Ba2GeSe4 (Ama2); r2SCAN+rVV10; incompressibility: 30 GPa
InSb3Te6 (R3m); r2SCAN+rVV10; incompressibility: 31 GPa
Ta2Ni3Ru3 (Pmmm); DFT-r2SCAN; incompressibility: 267 GPa
Nd3Cu4Ge4 (neodymium copper germanide) (Immm); DFT-PBEsol; incompressibility: 103 GPa
CsCl-type TiBe; DFT-r2SCAN; incompressibility: 130 GPa
Hf7Zr8WO32 (hafnium zirconium tungsten oxide) (I-42m); DFT-r2SCAN; incompressibility: 189 GPa
cubic strontium fluoride, treated as non-magnetic; DFT-r2SCAN; incompressibility: 74 GPa; vs expt.: SrF2 (Fm-3m): bulk modulus 67 GPa
Zr2MnFe3 intermetallic (P63/mmc); DFT-r2SCAN; incompressibility: 128 GPa
24R-silicon carbide; r2SCAN+rVV10; incompressibility: 230 GPa; vs expt.: SiC (β (cubic), F-43m): bulk modulus 224 GPa
HfB12 (hafnium dodecaboride) (Fm-3m); r2SCAN+rVV10; incompressibility: 244 GPa
Lu2HgO4 (lutetium mercury oxide) (Fd-3m); DFT-r2SCAN; incompressibility: 132 GPa
NiGeTeO6 (P-31c); r2SCAN+U+rVV10; incompressibility: 167 GPa
YIr2Si2 (I4/mmm); DFT-r2SCAN; incompressibility: 188 GPa
Sc5O2 (scandium oxide) (C2/c); r2SCAN+rVV10; incompressibility: 104 GPa
Y2GaGe2 (yttrium gallium germanide) (Immm); DFT-r2SCAN; incompressibility: 80 GPa
huntite-type terbium aluminum borate; DFT-r2SCAN; incompressibility: 206 GPa
RbSbF5 (P1); r2SCAN+rVV10; incompressibility: 19 GPa
TiGeO4 (F-43m); DFT-r2SCAN; incompressibility: 108 GPa
MgNi4O8 (magnesium nickel oxide) (R-3m); DFT-r2SCAN; incompressibility: 119 GPa
Mg4Te3S (P-43m); r2SCAN+rVV10; incompressibility: 43 GPa
GdIr3B2 (gadolinium iridium boride) (P6/mmm); DFT-r2SCAN; incompressibility: 262 GPa
AlTaO4 (P2/c); DFT-r2SCAN; incompressibility: 231 GPa
Cu2ZnSnS4 (copper zinc tin sulfide) (I-4); DFT-r2SCAN; incompressibility: 77 GPa; vs expt.: bulk modulus 74 GPa (ordered kesterite, 300 K, high-pressure powder XRD)
Nb3V intermetallic (Cmcm); DFT-PBEsol; incompressibility: 183 GPa
Pr2Pd2Cd intermetallic (P4/mbm); DFT-r2SCAN; incompressibility: 77 GPa
Lu12MnTa3O28 (C2); DFT-r2SCAN; incompressibility: 158 GPa
Ga4PbSb2Te (I-42m); r2SCAN+rVV10; incompressibility: 47 GPa
Li3GdP2 (lithium gadolinium phosphide) (P-3m1); DFT-r2SCAN; incompressibility: 64 GPa
BiIrSe (bismuth iridium selenide) (P213); DFT-r2SCAN; incompressibility: 128 GPa
CuHg2BSe4 (I-4); r2SCAN+rVV10; incompressibility: 71 GPa
CuGeAsTe (Pca21); r2SCAN+rVV10; incompressibility: 66 GPa
HfZr3N4 (hafnium zirconium nitride) (R-3m); DFT-r2SCAN; incompressibility: 267 GPa